Computed values

According to HSE06+D3(BJ), a two-dimensional (2D) nanosheet of CuTe2Cl has a calculated band gap of 1.9 eV.

At the DFT (PBE) level, ordered Mg0.5Zn0.5Se (#115) (+1% biaxial strain in (100), no Poisson relaxation) shows a calculated smallest direct gap of 1.620 eV.

According to DFT (PBE), epsilon-Ti2N (#136) has a formation energy of -1.3 eV/atom. Experimentally, Ti2N (P42/mnm) has a formation enthalpy of -397.4 kJ/mol (handbook value quoted as experimental).

At the DFT-LDA level, Al3P2As (#156) ((0001) in-plane biaxial strain of +0.8%) shows a hole mass (harmonic mean over directions) of 0.304 m_e, an energy relative to the unstrained cell of 1.513 meV/atom and a mean in-plane stress, positive in tension of 1.444 GPa.

At the GW (G₀W₀@PBE) level, In2Ga2SSe3 (P3m1) shows a calculated band gap of 1.2 eV.

According to DFT (PBE), NiAs-type MnSe ((0001) in-plane biaxial strain of +1%) has a volume of 19 Å³/atom. As measured, unstrained MnSe (P63mc) has a volume of 24.70 Å³/atom (diffraction).

According to HSE06@PBE, CdTeMoO6 (#113) ((001) in-plane biaxial strain of -1.2%) has a calculated smallest direct gap of 4.586 eV. In the lab, unstrained CdTeMoO6 (tetragonal, P-421m) shows a band gap of 3.59 eV.

According to CHGNet 0.3.0 (machine-learned potential), AuGa2 (Fm-3m) has a volume of 20 Å³/atom. Experiment gives AuGa2 (Fm-3m) a volume of 18.57 Å³/atom (diffraction).

According to PET-OMAD-S (machine-learned potential), BiAs (#160) has a volume of 27 Å³/atom.

According to SCAN, hcp Cd (#194) has a volume of 22 Å³/atom. In the lab, it shows a volume of 21.59 Å³/atom (diffraction).

According to PBE0, SrAl2SnO6 (#155) (P = 12 GPa) has a calculated band gap of 3.1 eV.

At the SevenNet-0 (machine-learned potential) level, GaAlAsSb (#25) (keeping the GaAlPSb lattice) shows a lowest optical phonon at the zone centre (negative if imaginary) of 72.43 cm⁻¹.

According to TPSS, W3Ti2Si4 (C2/m) (remark: doubtful: it includes the strain energy of another functional's geometry) has a formation energy of -0.3 eV/atom.

According to DFT-LDA, NaZnO4 (P2/m) (+0.75% uniaxial strain along [010]) has a calculated band gap of 0.0 eV.

According to PBE+D3(BJ), alpha-BeI2 (uniaxial strain ∥ [001]: +1.6%) has an energy relative to the unstrained cell of 0.757 meV/atom and a uniaxial stress, positive in tension of 0.480 GPa.

According to HSE06@PBE, a sheet of Bi2InSbSe6 (remark: doubtful) has an electron affinity of 4.6 eV.